DFT results

VTaO5 (space group #11) (ε_biax = +3.6% in the (001) plane) was studied in rev-vdW-DF2, where its calculated Eg equals 1.7 eV. Within MACE-MPA-0 (machine-learned potential), GaAlBi2O6 (space group #146) is found to have a single-crystal elastic constant C44 of 41.24 GPa, a Poisson's ratio from the Hill-averaged bulk and shear moduli of 0.311, a longitudinal wave velocity of the polycrystalline aggregate of 4.606 km/s, an aggregate shear-wave velocity VS of 2.411 km/s and an elastic Debye temperature θD of 349.7 K. Within PET-MAD-S 1.6+D3(BJ) (machine-learned potential), InS (space group C2/m) is found to have an incompressibility of 36 GPa. Within DFT-PBEsol, Al2RhIr (space group #123) is found to have an incompressibility of 231 GPa. Within mBJ, Ti5SiN8 (space group #216) (ε_biax = -1% in the (001) plane) is found to have a calculated Eg of 1.1 eV. TaMg14Ca (space group #187) was studied in DFT-PBEsol, where its volumetric mass density equals 2.576 g/cm^3, its mean nearest-neighbour (NN) spacing equals 3.056 angstrom, its cell length a equals 6.406 angstrom, its c lattice constant equals 10.18 angstrom and its mean distance between the tantalum site and the 12 closest atoms equals 3.104 angstrom. RuNbO4 (space group Cmmm) (on the lattice of VNbO4) was studied in DFT-PBEsol, where its electronic density of states at the Fermi level N(EF) equals 0.508 states/eV per atom, its spin polarisation near the Fermi level equals -26.61 % and its maximum spin magnetic moment on a single atom equals 0.674 μ_B. HfZr2N3 (space group #71) (fixed Zr2TiN3 cell) was studied in DFT-PBE, where its average DOS within approximately ±0.2 eV of the Fermi level equals 0.295 states/eV per atom. ordered In0.5Ga0.5Se (space group #160) (ε_biax = +2% in the (0001) plane) was studied in PBE+D3(BJ), where its strain energy per atom equals 5.360 meV per atom and its half-trace of the in-plane stress tensor (compression negative) equals 1.578 GPa. ZnBeSe2 (space group #156) (sheared by +4.5% between the [0001] and [11-20] axes) was studied in PET-OMat-S+D3(BJ) (machine-learned potential), where its lowest zone-center optical phonon frequency (negative if imaginary) equals 68.01 cm-1. Within rVV10, ZrMo3Te8 (space group Pm) (-1.2% uniaxial strain along [001]) is found to have an atomic volume of 27 Å³ per atom. ordered In0.5Al0.5Bi (space group #47) (sheared by +1.8% between the [001] and [100] axes) was studied in DFT-PBE, where its average DOS within approximately ±0.2 eV of the Fermi level equals 0.447 states/eV per atom, its average vF equals 9.649 10⁵ m/s, its strain energy per atom equals 0.473 meV per atom and its shear stress τ equals 0.279 GPa. Within DFT-PBE, titanium disilicide (space group #225) (remark: without LO-TO splitting) is found to have an ω_max(Γ) of 293 cm-1. Within GW (G0W0@PBEsol), ordered Mg0.25Zn0.75O (space group #156) ([0001] axis strained uniaxially by +4.5%) is found to have a calculated Eg^dir of 2.292 eV. Experiment gives Mg0.25Zn0.75O (alloy, wurtzite, P63mc) a band gap of 3.8 eV (film, 300 K, optical absorption). alpha-trisilicon tetranitride (space group #159) (ε_biax = +1% in the (0001) plane) was studied in DFT-PBE, where its strain perpendicular to the (0001) plane equals -0.530 %. NiCo5Fe4 (space group #123) (+3% axial strain along [100] at fixed cross-section) was studied in EAM (force field), where its strain energy per atom equals 6.312 meV per atom and its uniaxial stress σ (positive in tension) equals 5.836 GPa. Mo2HfN3 (space group #12) (ordered C2/m structure with 33% unlike-atom pairs) was studied in DFT-PBE, where its calculated Eg equals 0.0 eV. Al2GaSb3 (space group #44) was studied in SCAN (remark: doubtful: it includes the strain energy of another functional's geometry), where its total-energy difference E − E(ordered Cm) equals 0.215 meV per atom. TlKBr2 (space group #164) was studied in DFT-PBE, where its single-crystal elastic constant C13 equals 10.67 GPa, its single-crystal elastic constant C33 equals 27.83 GPa and its single-crystal elastic constant C44 equals 8.96 GPa. Cu3Ni2 (space group #12) (ε_biax = +1.2% in the (001) plane) was studied in DFT-PBE (remark: doubtful), where its average DOS within approximately ±0.2 eV of the Fermi level equals 0.761 states/eV per atom. Within DFT (LDA), PtMgSr3O6 (space group #167) ([1-100] axis strained uniaxially by +0.8%) is found to have a strain energy per atom of 0.384 meV per atom and a uniaxial stress σ (positive in tension) of 1.406 GPa. Within DFT-r2SCAN, a sheet of niobium(IV) selenide (isotropic in-plane strain of +0.5%) is found to have a calculated Eg of 0.0 eV. ordered Ge0.25Si0.75O2 (space group #65) (ε_biax = +1.5% in the (001) plane) was studied in HSE06@PBE, where its calculated Eg equals 5.7 eV. boron nitride (space group #42) ([010] axis strained uniaxially by -1%) was studied in HSE06@PBE, where its calculated Eg equals 4.5 eV. In experiments on unstrained BN (phase not stated), the band gap is 5.8 eV (298 K). Within DFT-PBE, ordered In0.5Al0.5P (space group #115) is found to have an atomic volume of 23 Å³ per atom. In4PAs2Sb (space group #38) was studied in PET-OMat-S (machine-learned potential), where its lowest zone-center optical phonon frequency (negative if imaginary) equals 31.40 cm-1. Within PET-OMat-S (machine-learned potential), PdRuGeSi (space group #4) is found to have an atomic volume of 14 Å³ per atom. Yb2SO (space group #123) (+2% (001) biaxial strain, out-of-plane dimension fixed) was studied in DFT-PBEsol (remark: 4f levels left out), where its calculated Eg^dir equals 1.993 eV. Within WC, MgCd3Se4 (space group Amm2) is found to have a hole conductivity effective mass (directional harmonic mean) of 0.269 m₀. HgCd2S2Se (space group #156) was studied in Stillinger-Weber (force field), where its single-crystal elastic constant C44 equals 29.15 GPa, its Poisson's ratio from the Hill-averaged bulk and shear moduli equals 0.276, its longitudinal wave velocity of the polycrystalline aggregate equals 4.119 km/s, its aggregate shear-wave velocity VS equals 2.291 km/s and its elastic Debye temperature θD equals 256.9 K. AlGa6N7 (space group #12) was studied in DFT-r2SCAN (remark: doubtful), where its hole conductivity effective mass (directional harmonic mean) equals 0.723 m₀. Within DFT-PBE, TiNbHf2O8 (space group #115) (fixed Hf2GeTiO8 cell) (remark: doubtful) is found to have an average DOS within approximately ±0.4 eV of the Fermi level of 0.309 states/eV per atom and a spin polarisation near the Fermi level of 34.65 %.